First-principles data

Measurements on Cs2HgSe2 (Pbam) find a volume of 39.83 Å³/atom (100 K, diffraction). According to revPBE, Cs2HgSe2 (Pbam) has a V/N of 48.2 A^3/atom.
At the BEEF-vdW level, Pd2HfGa (Fm-3m) shows a V/N of 16.8 A^3/atom.
In the lab, Ni3P (I-4) shows a formation enthalpy of -47.83 kcal/mol (298 K). At the AM05 level, trinickel phosphide (No. 82) shows a heat of formation of -0.54 eV per atom.
At the RPBE level, B2 TiCo shows a V/N of 13.7 A^3/atom.
Experiment gives InP (F-43m) a bulk modulus of 71 GPa (cubic). At the rev-vdW-DF2 level, zinc-blende InP (F-43m) shows a bulk modulus B of 62 GPa.
In the lab, TlBr (Pm-3m) shows a static permittivity of 29.8 (BCC, 300 K). At the r2SCAN+rVV10 level, CsCl-type TlBr (Pm-3m) shows a static dielectric constant ε_0 of 36.5.
Experiment gives ScAlO3 (Pnma) a shear modulus of 140 GPa (perovskite, isotropic aggregate value). According to revPBE+D3, scandium aluminate perovskite (No. 62) has a shear modulus (isotropic average) of 125 GPa, an aggregate Young's modulus of 314 GPa, an aggregate Poisson's ratio of 0.255, an elastic stiffness c11 of 435 GPa, an elastic stiffness c12 of 146 GPa and an elastic stiffness c13 of 132 GPa.
Experiment gives PbB4O7 (Pmn21) a = 10.86, b = 4.463, c = 4.251 Å (293 K, diffraction, on the paper's own axes). At the vdW-DF3-opt2 level, lead tetraborate (No. 31) shows a cell parameter a of 10.864 Å, a lattice parameter b of 4.465 Å and a lattice constant c of 4.257 Å.
Experiment gives MgTi2O5 (Cmcm) a volume of 11.37 Å³/atom (diffraction). At the GGA-PBE level, pseudobrookite magnesium dititanate shows a V/N of 11.6 A^3/atom.
According to RPBE, alpha-dicobalt silicide has a Co spin magnetic moment m_s of 0.61 μ_B.
At the vdW-DF3-opt2 level, ScCu₂ (No. 139) shows a cell parameter a of 3.286 Å and a lattice constant c of 8.262 Å.
According to diffusion Monte Carlo, K2WO4 (C2/m) (on the r2SCAN structure) has an energy required to separate the solid into free neutral atoms of 5.25 eV per atom.
In the lab, ZrNiSn (F-43m) shows a = 6.113 Å (high-resolution synchrotron powder diffraction). At the HSE06 hybrid DFT level, half-Heusler zirconium nickel tin shows a cell parameter a of 6.096 Å.
According to rev-vdW-DF2, EuCdGeS4 (Ama2) has a heat of formation of -1.02 eV per atom.
When TiPd3 (P63/mmc) is measured, a = 5.48 Å (hexagonal). At the HSE06 hybrid DFT level, D024 TiPd3 (P63/mmc) shows a cell parameter a of 5.496 Å and a lattice constant c of 8.971 Å.
As measured, MgCO3 (R-3c) has a = 4.633, c = 15.016 Å (magnesite). At the DFT-LDA level, magnesite (magnesium carbonate) (No. 167) shows a cell parameter a of 4.598 Å and a lattice constant c of 14.593 Å.